First-principles data

With PET-OMAD-S+D3(BJ) (machine-learned potential), we obtain for In2GaTeSe2 (P3m1) a volume of 27.5 Å³ per atom.
Calculations on Rb4Na2PAs (P-6m2) with PET-MAD-S 1.6 (machine-learned potential) yield a volume of 35.1 Å³ per atom.
With GGA-PBEsol, we obtain for YTiCu2 (P4/mmm) a volume of 16.8 Å³ per atom.
Calculations on tetragonal ZrTaSi (P4/nmm, #129) with r²SCAN yield a volume of 18.2 Å³ per atom.
With LDA, we obtain for rhombohedral In4Te3 (R-3m, #166) a volume of 28.9 Å³ per atom. In the lab, In4Te3 (Pnnm) shows a volume of 31.62 Å³/atom (diffraction).
With rVV10, we obtain for rock-salt ZnS (Fm-3m) a volume of 17.0 Å³ per atom. When ZnS (P63mc) is measured, the volume is 19.81 Å³/atom (diffraction).
With r²SCAN, we obtain for tetragonal CaLa2InS (P4/mmm, #123) a volume of 32.4 Å³ per atom.
Calculations on tetragonal AgZn2InSe4 (I-42m, #121) with PET-OMat-S+D3(BJ) (machine-learned potential) yield a volume of 25.1 Å³ per atom.
Calculations on rhombohedral B2PSb (R3m, #160) (+4.5% biaxial strain in the (11-20) plane) with r²SCAN yield a volume of 16.0 Å³ per atom.
With r²SCAN+SOC, we obtain for rhombohedral HfZrVN2 (R3m, #160) a volume of 12.6 Å³ per atom.
With WC, we obtain for AlB3N4 (P-4m2) (+1.5% uniaxial strain along [110]) a volume of 7.0 Å³ per atom.
With BLYP, we obtain for cubic RuIr7 (Fm-3m, #225) a volume of 15.2 Å³ per atom.
With AM05, we obtain for orthorhombic LaScGe2 (Amm2, #38) a volume of 22.8 Å³ per atom.
With r²SCAN, we obtain for orthorhombic Ca2MgPAs (Cmc2_1, #36) a volume of 24.6 Å³ per atom.
Calculations on arsenopyrite-type IrN2 (-2.4% biaxial strain in the (010) plane) with r²SCAN+D3(BJ)-ATM yield a volume of 8.8 Å³ per atom.
Calculations on CaB2ZrS3O3 (P1) with WC yield a volume of 14.9 Å³ per atom.
With r²SCAN, we obtain for In7PAs6 (R3m) (+2% uniaxial strain along [11-20]) a volume of 28.3 Å³ per atom.
With r²SCAN, we obtain for orthorhombic RuPdZnGa (Pmmm, #47) a volume of 13.7 Å³ per atom.
Calculations on cubic Cs2NaGaBr6 (Fm-3m, #225) with GGA-PBEsol yield a volume of 31.9 Å³ per atom.
Calculations on hexagonal Zr3Si5 (P-62m, #189) with HSE yield a volume of 16.6 Å³ per atom.
Calculations on VZr2 (P6/mmm) with SevenNet-0 (machine-learned potential) yield a volume of 19.8 Å³ per atom.
Calculations on RbAlAsH (P3m1) with HSE yield a volume of 23.1 Å³ per atom.
With r²SCANh, we obtain for tetragonal Hg2SnGeP4 (I-4, #82) a volume of 23.7 Å³ per atom.
With SevenNet-l3i5 (machine-learned potential), we obtain for tetragonal BaPdInZn2 (I4mm, #107) a volume of 25.0 Å³ per atom.
With r²SCAN-L, we obtain for tetragonal Na2InGaSe4 (I-4, #82) a volume of 28.6 Å³ per atom.
Calculations on cubic Mn2FeGa (F-43m, #216) (-2% biaxial strain in the (001) plane) with HSE (remark: doubtful) yield a volume of 15.3 Å³ per atom.
Calculations on tetragonal HfTi3Cu2 (P4mm, #99) with r²SCAN yield a volume of 16.0 Å³ per atom.
With SCAN, we obtain for hexagonal Ti4Mg3 (P6/mmm, #191) a volume of 18.6 Å³ per atom.
Calculations on orthorhombic Ti2TaSi6 (C222, #21) with SCAN+rVV10 yield a volume of 14.0 Å³ per atom.
With r²SCAN, we obtain for orthorhombic Ba4Pd4Te3Se (Imm2, #44) (+3% biaxial strain in the (010) plane) a volume of 29.5 Å³ per atom.
Calculations on tetragonal YNiZnSi2 (I-4m2, #119) with MACE-MPA-0 (machine-learned potential) yield a volume of 16.0 Å³ per atom.
Calculations on rhombohedral NaTlO (R-3m, #166) with r²SCAN+rVV10 yield a volume of 18.3 Å³ per atom.